Simulation summary

When LiBiTe$_2$ in #166 is calculated with PW91, the calculated smallest direct gap is 1.085 eV. When Zn4As2Se in P-6m2 is calculated with r2SCAN, the volume per atom is 24 A^3/atom. When AlN in #225 (-3% biaxial strain in the (110) plane) is calculated with CHGNet 0.3.0 (machine-learned potential), the volume per atom is 8 A^3/atom. Measurements on unstrained AlN (P63mc) find a volume of 10.43 Å³/atom (diffraction). When Mg$_3$Zn$_5$O$_8$ in #156 is calculated with PW91, the hole conductivity effective mass (directional harmonic mean) is 0.945 m_0. We ran SCAN on diamond cubic Sn (+1.6% uniaxial strain along [001]) and found that its DOS within ~0.2 eV of E$_F$ is 0.103 states/eV per atom. When rutile TiO$_2$ in #136 (+2.4% biaxial strain in the (001) plane) is calculated with HSE03, the calculated smallest direct gap is 3.119 eV. Experiment gives unstrained TiO2 (rutile, P42/mnm) a smallest direct gap of 3.2 eV. When Ni$_4$B$_3$ in #15 (-1.5% biaxial strain in the (100) plane) is calculated with PET-OMAD-S (machine-learned potential), the strain energy per atom is 4.471 meV/atom and the average in-plane normal stress (+ tensile, − compressive) is -5.919 GPa. When TaC in #156 is calculated with PBEsol, the volume per atom is 14 A^3/atom. Measurements on TaC (Fm-3m) find a volume of 11.04 Å³/atom (diffraction). We ran r2SCAN on B20 CoSi in P213 (-3% uniaxial strain along [110]) and found that its calculated VBM–CBM gap is 0.0 eV. We ran PBE+D3(BJ) on Mo$_2$S$_3$Se in #25 (+1.2% biaxial strain in the (010) plane) and found that its unit-cell parameter a is 3.218 angstrom, its b-axis lattice constant is 12.22 angstrom, its lattice constant c is 5.569 angstrom, its theoretical density is 5.567 g/cm³, its average nearest-neighbor distance is 2.427 angstrom and its minimum first-shell coordination distance d$_{min}$ of Mo is 2.397 angstrom. When TiMoAlC in #164 (+3% biaxial strain in the (0001) plane) is calculated with r2SCAN+rVV10, the lowest zone-center optical phonon frequency (negative if imaginary) is 95.77 cm^-1. We ran vdW-DF-cx on InPb4Te5 in I4/mmm (-3% uniaxial strain along [100]) (remark: doubtful: the k-mesh, or the interpolation on it, may be too coarse) and found that its DOS within ~0.2 eV of E$_F$ is 0.167 states/eV per atom.